monoclinic SrFeN2 (space group P2_1/c); PET-OMat-S (machine-learned potential) (remark: without LO-TO splitting); top zone-centre optical mode 819 cm-1
tetragonal Li2PbGeSe4 (space group I-42m); SevenNet-l3i5 (machine-learned potential) (remark: without LO-TO splitting); top zone-centre optical mode 322 cm-1
Rh4CoAl5 (space group P4/mmm); DFT-PBEsol (remark: without LO-TO splitting); top zone-centre optical mode 421 cm-1
monoclinic Sc5Ga2N7 (space group C2/m); MACE-MPA-0 (machine-learned potential) (remark: without LO-TO splitting); top zone-centre optical mode 592 cm-1
rhombohedral MgCdSeTe (space group R3m); DFT-PBEsol (remark: without LO-TO splitting); top zone-centre optical mode 245 cm-1
hexagonal CaCuAs (space group P-6m2); SevenNet-0 (machine-learned potential) (remark: without LO-TO splitting); top zone-centre optical mode 196 cm-1
SrCu3Ge2 (space group C2/m); PET-OMAD-S (machine-learned potential) (remark: without LO-TO splitting); top zone-centre optical mode 243 cm-1
rhombohedral Fe5Co2 (space group R-3m); EAM (force field) (remark: without LO-TO splitting); top zone-centre optical mode 287 cm-1
In2AlN2As (space group Imm2); DFT-PBEsol (remark: without LO-TO splitting); top zone-centre optical mode 658 cm-1
MgAu5Cu4 (space group P4/mmm); DFT-PBEsol (remark: without LO-TO splitting); top zone-centre optical mode 260 cm-1
Ag2HgGeS2Se2 (space group Fmm2); DFT-PBEsol (remark: without LO-TO splitting); top zone-centre optical mode 337 cm-1
tetragonal Sc2TiNbGe2 (space group P-4m2); DFT-PBEsol (remark: without LO-TO splitting); top zone-centre optical mode 309 cm-1
tetragonal VMnGa (space group I4mm); DFT-PBEsol (remark: without LO-TO splitting); top zone-centre optical mode 348 cm-1
trigonal InAlNSb (space group P3m1); DFT-PBEsol (remark: without LO-TO splitting); top zone-centre optical mode 661 cm-1
rhombohedral Fe6Ga (space group R-3m); DFT-PBEsol (remark: without LO-TO splitting); top zone-centre optical mode 294 cm-1
rhombohedral Ag3Cu (space group R-3m); PET-OMat-S (machine-learned potential) (remark: without LO-TO splitting); top zone-centre optical mode 190 cm-1
tetragonal RhNi3 (space group I4/mmm); DFT-PBEsol (remark: without LO-TO splitting); top zone-centre optical mode 274 cm-1
tetragonal NaAgC2 (space group P4/mmm); PET-OMAD-S (machine-learned potential) (remark: without LO-TO splitting); top zone-centre optical mode 1976 cm-1 [lab value: highest zone-centre phonon 1965 cm⁻¹ (powder, Raman)]
orthorhombic CdZn4S2Se3 (space group Imm2); PET-OMat-S (machine-learned potential) (remark: without LO-TO splitting); top zone-centre optical mode 297 cm-1
orthorhombic La3AuAg3 (space group Imm2); DFT-PBEsol (remark: without LO-TO splitting); top zone-centre optical mode 156 cm-1
SrIrCoO6 (space group P312); DFT-r2SCAN (remark: without LO-TO splitting); top zone-centre optical mode 733 cm-1
Tl2Cu2HfS4 (space group C2/m); PET-MAD-S 1.6 (machine-learned potential) (remark: without LO-TO splitting); top zone-centre optical mode 321 cm-1
orthorhombic NbW2Mo (space group Immm); MACE-MPA-0 (machine-learned potential) (remark: without LO-TO splitting); top zone-centre optical mode 269 cm-1
tetragonal Pb3Sn2S4Se (space group I4mm); DFT-PBEsol (remark: without LO-TO splitting); top zone-centre optical mode 217 cm-1